{"formula": "Zr2Te", "sg": "Cmcm, orthorhombic", "xc": "DFT (PBEsol)", "atomic volume [A^3/atom]": 21.5}
{"formula": "Sr2GaSiAs", "sg": "P2_1/m, monoclinic", "xc": "SOGGA11", "atomic volume [A^3/atom]": 31.2}
{"formula": "V2Pt3", "sg": "Cmcm, orthorhombic", "xc": "DFT (PBEsol)", "atomic volume [A^3/atom]": 14.1}
{"formula": "La2TaN3O", "sg": "Immm, orthorhombic", "xc": "HISS", "atomic volume [A^3/atom]": 14.6}
{"formula": "W2TiO6", "sg": "P-6m2, hexagonal", "xc": "rVV10", "atomic volume [A^3/atom]": 11.9}
{"formula": "Ga4NAs3", "sg": "Cm", "case": "at 10 GPa", "xc": "DFT-LDA", "atomic volume [A^3/atom]": 17.4}
{"formula": "CoPt3", "sg": "Cmmm, orthorhombic", "xc": "r2SCAN meta-GGA", "atomic volume [A^3/atom]": 14.6, "observed": "CoPt3 (Pm-3m): volume 14.06 Å³/atom (diffraction)"}
{"formula": "Na2FeC5N6H4O3", "sg": "Pnnm, orthorhombic", "case": "-2% equibiaxial strain in (001)", "xc": "r2SCAN meta-GGA", "atomic volume [A^3/atom]": 13.1, "observed": "unstrained Na2FeC5N6H4O3 (Pnnm): volume 13.47 Å³/atom (100 K, diffraction)"}
{"formula": "C16H4Cl4N4", "sg": "P-1", "case": "+0.5% biaxial strain in the (010) plane", "xc": "r2SCAN+D3(BJ)", "atomic volume [A^3/atom]": 12.6, "observed": "unstrained C16H4Cl4N4 (P-1): volume 12.89 Å³/atom (296 K, diffraction)"}
{"formula": "Hf4Ru5Ga", "sg": "P4/mmm", "xc": "r2SCAN meta-GGA", "atomic volume [A^3/atom]": 16.2}
{"formula": "NbSn2S4Se2", "sg": "P3m1, trigonal", "xc": "BEEF-vdW", "atomic volume [A^3/atom]": 25.4}
{"formula": "Cu2NiSn", "sg": "P4/mmm, tetragonal", "case": "uniaxially strained by -1.5% along [110]", "xc": "CHGNet 0.3.0 (machine-learned potential)", "atomic volume [A^3/atom]": 13.8, "observed": "unstrained Cu2NiSn (Fm-3m): volume 13.26 Å³/atom (diffraction)"}
{"formula": "ordered Mg0.25Hg0.75S0.5Se0.5", "sg": "Fmm2, orthorhombic", "xc": "r2SCAN meta-GGA", "atomic volume [A^3/atom]": 26.9}
{"formula": "ordered Ta0.25Nb0.75N", "sg": "Pmm2, orthorhombic", "xc": "r2SCAN meta-GGA", "atomic volume [A^3/atom]": 10.7}
{"formula": "Pt2Te3", "sg": "R-3m", "xc": "r2SCAN+D3(BJ)", "atomic volume [A^3/atom]": 23.8, "observed": "volume 23.54 Å³/atom (diffraction)"}
{"formula": "NbPtIn", "sg": "P-62m, hexagonal", "xc": "PET-OMAD-S (machine-learned potential)", "atomic volume [A^3/atom]": 17.4}
{"formula": "Te3Se4", "sg": "C2/m, monoclinic", "xc": "rev-vdW-DF2", "atomic volume [A^3/atom]": 29.8}
{"formula": "ordered Hf1.5Ti0.5CrSi2", "sg": "Amm2, orthorhombic", "xc": "r2SCAN meta-GGA", "atomic volume [A^3/atom]": 15.5}
{"formula": "CdMoN2", "sg": "P6_3mc, hexagonal", "case": "uniaxially strained by -0.5% along [0001]", "xc": "PET-MAD-S 1.6 (machine-learned potential)", "atomic volume [A^3/atom]": 12.0}
{"formula": "AuCdSb", "sg": "P2_13, cubic", "xc": "DFT (PBEsol)", "atomic volume [A^3/atom]": 23.9}
{"formula": "Sn5SiGe6", "sg": "P3m1, trigonal", "case": "-3% equibiaxial strain in (0001)", "xc": "GFN1-xTB (tight binding)", "atomic volume [A^3/atom]": 26.5}
{"formula": "SbAsTe3", "sg": "Pm, monoclinic", "case": "ordered, space group Pm, 50% unlike pairs", "xc": "DFT (PBEsol)", "atomic volume [A^3/atom]": 31.0}
{"formula": "SrEuAu4Sn4", "sg": "P4mm", "xc": "DFT (PBEsol)", "atomic volume [A^3/atom]": 24.2}
{"formula": "CuZnAs", "sg": "P63mc", "case": "-4.5% biaxial strain in the (11-20) plane", "xc": "SevenNet-0 (machine-learned potential)", "atomic volume [A^3/atom]": 17.3}